First-principles data

r2SCAN+D3(BJ) predicts that InScO3 (space group R3c, no. 161) has an average volume per atom of 12.1 A^3/atom.
DFT-HSE06 predicts that SnGe2C (space group R3m) has a DOS near E_F (about ±0.2 eV) of 0.021 states/eV per atom.
DFT-PBEsol predicts that Ga5N2Sb3 (space group R3m) has a DOS near E_F (about ±0.2 eV) of 0.174 states/eV per atom.
DFT-PBEsol gives trigonal silver(I) dicyanamide (ε_[1-100] = +3%, uniaxial) (remark: doubtful: two programs disagree under PBEsol) an average volume per atom of 14.8 A^3/atom. In experiments on unstrained AgC2N3 (Pnma), the volume is 14.53 Å³/atom (diffraction).
DD-RSH-CAM+SOC gives zinc-blende CdTe (space group F-43m) (+1.6% uniaxial strain along [110], other dimensions held) a calculated minimum direct energy gap of 1.415 eV. Experimentally, unstrained CdTe (F-43m) has a band gap of 1.5 eV (bulk).
HSE06+BSE predicts that ferroelectric lithium metaniobate has an E_b (lowest direct exciton) of 0.861 eV, a first bright exciton energy E_X of 4.434 eV and a refractive index n at 589 nm with electron-hole interaction of 2.307. As measured, LiNbO3 (R3c) has a refractive index of 2.2 (at 1550 nm).
DFT-HSE06 gives TaV3Ga2C2 (space group P3m1, no. 156) a calculated E_g of 0.00 eV.
PET-OMAD-S (machine-learned potential) predicts that orthorhombic TiNiSi (space group Pnma) (remark: without LO-TO splitting) has a highest optical phonon frequency at Γ of 426 1/cm.
mTASK predicts that MgBiSe2Br (space group C2/m) has a conduction-band effective mass of 0.41 m₀.
DFT-r2SCAN predicts that chalcopyrite magnesium silicon nitride has an average volume per atom of 10.5 A^3/atom.
SevenNet-l3i5 (machine-learned potential) predicts that Ni8Ga (space group I4/mmm, no. 139) has an elastic tensor component C44 of 104.0 GPa, a Poisson's ratio (Hill) of 0.338, a v_L (polycrystal) of 5.580 km/s, an aggregate shear-wave velocity V_S of 2.761 km/s and an elastic-constant Debye temperature T_D of 413.9 K.
DFT-r2SCAN gives NaCd2GaSeS3 (space group Cm) a conduction-band effective mass of 0.19 m₀.
DFT-r2SCAN predicts that GaAl3N4 (space group P-4m2, no. 115) (-1% biaxial strain parallel to (100)) has a unit-cell edge length c of 8.699 angstrom, a density ρ of 4.086 g/cc, an average nearest-neighbour interatomic distance of 1.886 angstrom, a shortest Ga nearest-neighbour distance of 1.934 angstrom, a first-shell Ga bond distance (max.) of 1.940 angstrom and a (100) out-of-plane strain of 0.519 %.
PET-OMAD-S+D3(BJ) (machine-learned potential) predicts that Ga3AlPAs3 (space group Amm2) (+1.5% biaxial strain in the (001) plane) has a lowest optical-branch frequency at the BZ center (negative for an imaginary mode) of 51.70 1/cm.
SevenNet-0 (machine-learned potential) gives Zr3GeO8 (space group Pmmm, no. 47) an average volume per atom of 12.5 A^3/atom. Measurements on Zr3GeO8 (I-42m) find a volume of 10.91 Å³/atom (diffraction).
DFT-PBEsol predicts that Sr2PdZn (space group R3m, no. 160) has a DOS near E_F (about ±0.2 eV) of 0.611 states/eV per atom, a Voigt–Reuss–Hill shear modulus of 10.19 GPa, an isotropic Young's modulus in the Voigt–Reuss–Hill (VRH) scheme of 27.02 GPa, an elastic tensor component C11 of 58.29 GPa, an elastic tensor component C12 of 31.76 GPa and an elastic tensor component C13 of 11.83 GPa.
DFT-PBEsol gives columbium (space group Fddd, no. 70) an average volume per atom of 17.8 A^3/atom. As measured, Nb (Im-3m) has a volume of 18.07 Å³/atom (diffraction).
DFT-r2SCAN gives ScSbO4 (space group P21/c, no. 14) (remark: without LO-TO splitting) a highest optical phonon frequency at Γ of 784 1/cm.
MS-B86bl predicts that MgScSi2 (space group P4/mmm, no. 123) has a formation energy from the elements of -0.25 eV/atom.
DFT (LDA) gives BaSrAl4O8 (space group P-31m, no. 162) a directional harmonic mean hole mass ⟨1/m_h*⟩⁻¹ of 2.034 m₀.
DFT-r2SCAN predicts that Zn3Be3Se5Te (space group P3m1, no. 156) has a calculated E_g of 2.27 eV.
GAM predicts that antiperovskite Mg3NBi has a calculated E_g of 0.00 eV.
HSE06+BSE predicts that SrBrCl (space group P4/mmm, no. 123) ((2,2) superlattice) has a refractive index n at 589 nm with electron-hole interaction of 1.900.
TASK gives BaYAgS2Se (space group Cmcm, no. 63) a directional harmonic mean hole mass ⟨1/m_h*⟩⁻¹ of 0.679 m₀.